First-principles data

## VSnTaS6 (space group Cm)
vdW-DF-cx results
total magnetic moment per atom: 0.19 μB/atom

## KLuTe2 (space group P63/mmc)
DFT-PBEsol results
lowest zone-center optical phonon frequency (negative if imaginary): 25.71 cm-1
mean electronic dielectric constant ε∞: 7.032
n_avg (long-wavelength limit, mean over directions): 2.652
birefringence (ne − no): -0.464

## MgRhNiIn (space group F-43m)
r2SCAN-L results
calculated band-gap energy: 0.00 eV

## Au3Cu (space group Pmmn)
HISS results
density of electronic states g(E) within roughly 0.2 eV on either side of the Fermi level: 0.246 states/eV per atom

## Na2MnSnSe4 (space group I-4)
DFT-HSE06 results
calculated band-gap energy: 2.18 eV

## ordered In0.5Al0.25Ga0.25P0.5As0.5 (space group P2)
DFT-HSE06 results
volume per atom: 24.2 Å³/atom

## ZrNb2VN4 (space group P2/m), ferromagnetic (010) planes stacked antiferromagnetically
DFT-r2SCAN results
volume per atom: 10.8 Å³/atom

## Hf3TaS2Te5Se (space group Pm), -1.5% biaxial strain in the (010) plane
rVV10 results
volume per atom: 27.2 Å³/atom

## LaFAt2 (space group R3m)
DSH results
calculated Eg (direct): 3.745 eV

## MnPt6In (space group P4/mmm)
MS-B86bl results
density of electronic states g(E) within roughly 0.2 eV on either side of the Fermi level: 0.772 states/eV per atom
near-EF spin polarization: 16.74 %
largest on-site spin moment: 3.915 μB

## Mg4NiRhRu2Sb4 (space group I222)
DFT-HSE06 results
remark: doubtful: it includes the strain energy of another functional's geometry
formation energy from the elements: -0.50 eV atom⁻¹

## Nb2MnFeIr2Al2 (space group P-4m2)
MACE-MPA-0 (machine-learned potential) results
volume per atom: 14.3 Å³/atom

## V (space group Pm-3n)
DFT (LDA) results
density of electronic states g(E) within roughly 0.2 eV on either side of the Fermi level: 1.429 states/eV per atom

## Sc9Al3O2 (space group P-3m1), -1.2% uniaxial strain along [11-20]
DFT-r2SCAN results
volume per atom: 18.2 Å³/atom

## Cs4Ca2Cl4IBr3 (space group Amm2), +0.5% uniaxial strain along [010]
DFT-PBEsol results
volume per atom: 37.3 Å³/atom

## T′-La2CuO4 (space group I4/mmm)
PET-OMat-S (machine-learned potential) results
volume per atom: 14.6 Å³/atom
experiment: La2CuO4 (Cmce): volume 13.58 Å³/atom (diffraction)

## Rh2ZnPdBi8 (space group Pmmm)
PET-OMAD-S (machine-learned potential) results
volume per atom: 25.5 Å³/atom

## CoCuAl (space group I4mm), uniaxial strain ε = -1.5% along [100]
DFT-r2SCAN results
density of electronic states g(E) within roughly 0.2 eV on either side of the Fermi level: 0.441 states/eV per atom
average Fermi velocity: 4.298 10⁵ m/s

## LaYMgAl (space group P4mm)
DFT-HSE06 results
density of electronic states g(E) within roughly 0.2 eV on either side of the Fermi level: 0.480 states/eV per atom
average Fermi velocity: 3.937 10⁵ m/s

## WRu3NiSi5 (space group P4mm)
DFT-HSE06 results
formation energy from the elements: -0.49 eV atom⁻¹

## Pd12CoSn3 (space group P4/mmm)
DFT-r2SCAN results
remark: doubtful: it includes the strain energy of another functional's geometry
formation energy from the elements: -0.36 eV atom⁻¹

## ordered GaTe0.625Se0.375 (space group Pm), Pm-ordered, unlike-pair fraction 47%
DFT (LDA) results
remark: doubtful: it includes the strain energy of another functional's geometry
ΔE relative to the Pm ordered structure (36% unlike pairs): -8.047 meV/atom

## ordered K0.5Na0.5AlGe (space group P4mm)
DFT-PBEsol results
lattice constant a: 4.216 Å
c-axis lattice parameter: 7.923 Å
mass per unit volume: 3.081 g/cm^3
mean nearest-neighbour distance: 2.816 Å
minimum first-shell distance around Al: 2.615 Å
longest Al bond length in the first coordination shell: 2.631 Å

## TiIrSi (space group Pnma), at a pressure of 10 GPa
PET-OMAD-S (machine-learned potential) results
volume per atom: 13.7 Å³/atom